1. Mg5 Ni3 O8 [R-3m, rhombohedral], neutral vacancy on the magnesium sublattice (V_Mg) (site 3 of 3), cell size N_atoms = 32: DD-PBE0 total spin moment per cell 10 μ_B, largest on-site spin moment 1.679 μ_B
2. Cu1 Ir3 [P4/mmm, tetragonal], rhodium substitutional on iridium (Rh_Ir) (next to 12 Ir), 8.33% Rh substitution: DFT-PBEsol electronic DOS in a window of about ±0.4 eV centered on the Fermi energy 0.848 states/eV per atom
3. SrZrPt2 [P4/mmm]: DFT-r2SCAN average volume per atom 22 Å³/atom
4. Ruddlesden–Popper Sr3Ti2O7 [I4/mmm, tetragonal], sulfur substitutional on oxygen (S_O) (site 1 of 3), on 1 of 28 sublattice sites: DFT-r2SCAN theoretical largest eigenvalue gap in the neighborhood of the Fermi level 1.885 eV, theoretical energy separation between the highest filled and lowest empty states 1.885 eV; vs measured: undoped Sr3Ti2O7 (I4/mmm): band gap = 3.22 eV (powder, photoelectrochemical photocurrent spectrum)
5. MAX-phase Ti2GaC, magnesium substitutional on titanium (Mg_Ti), on 1 of 16 sublattice sites: DFT-HSE06 energy of substitution 2.6 eV
6. galena (PbS), Er substitutional on Pb, on 1 of 16 sublattice sites: mTASK total spin moment per cell 2 μ_B, largest on-site spin moment 2.521 μ_B
7. Br5 Cl1 Cs2 Ta1 [I4mm, tetragonal], sulfur substitutional on chlorine (S_Cl), on 1 of 4 sublattice sites: DFT-PBEsol energy of substitution 0.3 eV
8. Fe4 Mn1 O8 Zn1 [F-43m, cubic], nickel substitutional on iron (Ni_Fe), on 1 of 8 sublattice sites: r²SCAN+rVV10 total spin moment per cell 46 μ_B, largest on-site spin moment 4.081 μ_B
9. SnSSe [P2/m], sheet, 1 layer: HSEsol theoretical bandgap 1.7 eV; vs measured: SnSSe (alloy, P-3m1): band gap = 1.59 eV (nanostructure, diffuse reflectance)
10. Cu1 K1 O2(100) [Cmcm, orthorhombic], d_slab = 4.5 Å: HSEsol ionisation energy 4.6 eV
11. TiNbMo2N4 [P-6m2], neutral Nb-on-Mo antisite, 32-atom cell, from the pure elements: DFT-HSE06 (remark: doubtful: it includes the strain energy of another functional's geometry) ΔEf -1.4 eV
12. Ca1 Mn1 O4 Sr1 [I4mm, tetragonal], neutral manganese antisite on the strontium site (Mn_Sr), cell size N_atoms = 28: DFT-HSE06 theoretical largest eigenvalue gap in the neighborhood of the Fermi level 1.986 eV, theoretical energy separation between the highest filled and lowest empty states 1.986 eV, total spin moment per cell 5 μ_B, largest on-site spin moment 4.317 μ_B
13. Au2 In2 Ni3(0001) [R-3m, rhombohedral], d_slab = 13.3 Å: HSEsol (remark: doubtful: it includes the strain energy of another functional's geometry) γ_surf 1.2 J/m^2
14. PtPdNi2Si2 [P4mm], neutral Ni-on-Pt antisite, 24-atom cell: DFT (LDA) electronic DOS in a window of about ±0.4 eV centered on the Fermi energy 0.216 states/eV per atom
15. Ba2 S3 Sr1 [Immm, orthorhombic]: DFT (LDA) direction-averaged hole mass mh (harmonic mean) 0.520 m_0
16. Ir1 Nb3 Pt2(101) [P4/mmm, tetragonal], d_slab = 10.9 Å: BLYP electronic DOS in a window of about ±0.2 eV centered on the Fermi energy 0.918 states/eV per atom